First-principles data

DFT (PBEsol) predicts that monoclinic tungsten violet oxide (biaxial ε<sub>∥</sub> = +0.75%, (001) plane) has a mean density of states in a window of roughly ±0.4 eV centred on E<sub>F</sub> of 0.190 states/eV per atom, a strain energy of 2.245 meV per atom and a mean biaxial stress (tension positive) of 3.596 GPa.
AM05 predicts that HfB<sub>12</sub> (hafnium dodecaboride) (space group Fm-3m, cubic) has a mean density of states in a window of roughly ±0.4 eV centred on E<sub>F</sub> of 0.098 states/eV per atom.
hybrid DFT (HSE06) predicts that TaNbCo<sub>4</sub> (space group P-3m1, trigonal) (P-3m1 ordering, 38% unlike pairs) has a mean density of states in a window of roughly ±0.4 eV centred on E<sub>F</sub> of 0.498 states/eV per atom, a spin polarization P close to the Fermi level of -1.36 % and a largest local spin magnetic moment μ<sub>spin</sub> of 2.160 μ_B.
EV93 predicts that Ni6Cu5Al (space group Immm) (-1% uniaxial strain along [010]) has a mean density of states in a window of roughly ±0.4 eV centred on E<sub>F</sub> of 1.111 states/eV per atom.
DFT (r2SCAN) gives Mn<sub>3</sub>Pt (space group P-4m2, tetragonal) (uniaxial strain ∥ [100]: -1.6%) a mean density of states in a window of roughly ±0.4 eV centred on E<sub>F</sub> of 0.617 states/eV per atom and a largest local spin magnetic moment μ<sub>spin</sub> of 3.484 μ_B. Experimentally, unstrained Mn3Pt (phase not stated) has an ordered moment of 3 μB (for Mn, triangular structure, neutron diffraction).
EV93 gives Mn<sub>2</sub>CoPd<sub>9</sub> (space group P4/mmm, tetragonal) a mean density of states in a window of roughly ±0.4 eV centred on E<sub>F</sub> of 0.914 states/eV per atom, a spin polarization P close to the Fermi level of -23.92 % and a largest local spin magnetic moment μ<sub>spin</sub> of 3.917 μ_B.
TM gives IrGa2O6 (space group Pnnm) a mean density of states in a window of roughly ±0.4 eV centred on E<sub>F</sub> of 0.475 states/eV per atom.
DFT (r2SCAN) gives Ag<sub>4</sub>SeF<sub>2</sub> (space group P2<sub>1</sub>/m, monoclinic) a mean density of states in a window of roughly ±0.4 eV centred on E<sub>F</sub> of 0.192 states/eV per atom and an energy relative to the I4/mmm phase of -100.5 meV per atom.
optB86b-vdW gives Cu<sub>2</sub>SiSe<sub>3</sub> (space group Cm, monoclinic) a mean density of states in a window of roughly ±0.4 eV centred on E<sub>F</sub> of 0.160 states/eV per atom.
DFT (r2SCAN) gives CuSeO<sub>3</sub> (copper(II) selenite) (space group P2<sub>1</sub>/m, monoclinic) a mean density of states in a window of roughly ±0.4 eV centred on E<sub>F</sub> of 0.307 states/eV per atom, a spin polarization P close to the Fermi level of -48.72 % and a largest local spin magnetic moment μ<sub>spin</sub> of 0.545 μ_B. In experiments on CuSeO3 (monoclinic, P21/c), the ordered moment is 0.73 μB (for Cu, 1.5 K, neutron diffraction).
LDA+U predicts that Mg<sub>2</sub>GdPd (space group I4/mmm, tetragonal) (remark: doubtful: it relaxed to a cell whose proportions differ from the given one's by over 8%) has a mean density of states in a window of roughly ±0.4 eV centred on E<sub>F</sub> of 0.625 states/eV per atom and a largest local spin magnetic moment μ<sub>spin</sub> of 7.046 μ_B.
DFT (PBEsol) predicts that Ta<sub>3</sub>NbAl<sub>12</sub> (space group Im-3m, cubic) has a mean density of states in a window of roughly ±0.4 eV centred on E<sub>F</sub> of 0.556 states/eV per atom.